Computed values

DFT-PBE predicts that InGaAl3As5 (R3m) (+0.75% biaxial strain in the (0001) plane) has a harmonic average of the effective mass of holes over crystal directions of 0.123 m0, an energy relative to the unstrained structure of 1.182 meV/atom and a ⟨σ<sub>∥</sub>⟩ (tension positive) of 1.007 GPa. DFT (LDA) predicts that alpha-germanium monoselenide (Pnma) has a harmonic average of the effective mass of holes over crystal directions of 1.323 m0. DFT-PBEsol gives tetragonal C<sub>2</sub>HfSi (P-4m2) a bulk modulus B of 176 GPa. DFT-r2SCAN gives monoclinic ordered Ge<sub>0.1</sub>Si<sub>0.9</sub> (Cm) (at 3 GPa) a harmonic average of the effective mass of holes over crystal directions of 0.215 m0. DFT-r2SCAN gives rhombohedral Ga<sub>2</sub>N<sub>5</sub>Sc<sub>2</sub>Y (R3m) a harmonic average of the effective mass of holes over crystal directions of 0.687 m0. DFT-PBE predicts that orthorhombic O<sub>4</sub>TaTi (Pmn2<sub>1</sub>) (-2% biaxial strain parallel to (100)) has a total magnetic moment per atom of 0.11 μB/atom. DFT-PBEsol predicts that an isolated sheet of MnCdCl4 (with the lattice vectors of MgCdCl4) has an ionization energy of 6.27 eV. TPSS predicts that orthorhombic GeNiPdSi (Pmn2<sub>1</sub>) has a cell volume per atom of 14.1 Å³/atom. WC predicts that a two-dimensional structure of Hf<sub>2</sub>Se<sub>6</sub>V (both in-plane lattice constants changed by +1%) has a work function of 5.59 eV. DFT-PBEsol predicts that monoclinic Al<sub>2</sub>N<sub>7</sub>Sc<sub>5</sub> (C2/m) (ε<sub>biax</sub> = -1.5% in the (001) plane, all other strains zero) has a mean NN distance of 2.117 angstrom, a shortest N–neighbor distance in the first coordination shell of 2.076 angstrom and a largest N–ligand distance in the first coordination shell of 2.237 angstrom. PBE0@PBE gives orthorhombic GeHfO<sub>8</sub>Zr<sub>2</sub> (Amm2) a calculated E<sub>g</sub> (direct) of 5.007 eV. DFT (LDA) predicts that 8H-silicon carbide (+1.6% axial strain in the [1-100] direction) has a calculated bandgap energy of 1.71 eV. In experiments on unstrained SiC (8H, P63mc), the band gap is 2.86 eV (indirect, exciton gap). GW (G0W0@PBEsol) predicts that hexagonal tungsten disulphide (P6<sub>3</sub>/mmc) has a calculated bandgap energy of 1.34 eV. In experiments on it, the band gap is 1.35 eV (2H). EAM (force field) predicts that rhombohedral AgAl<sub>2</sub>Ti (R3m) has a bulk modulus B of 83 GPa. SevenNet-l3i5 (machine-learned potential) gives SrRuS3 (Pm-3m) (remark: without LO-TO splitting) a highest Γ-point phonon frequency of 258 cm^-1. DFT-r2SCAN gives orthorhombic iron oxyfluoride (Pmn2<sub>1</sub>) (-2.4% biaxial strain parallel to (001)) (remark: doubtful) an energy relative to the unstrained structure of 7.829 meV/atom.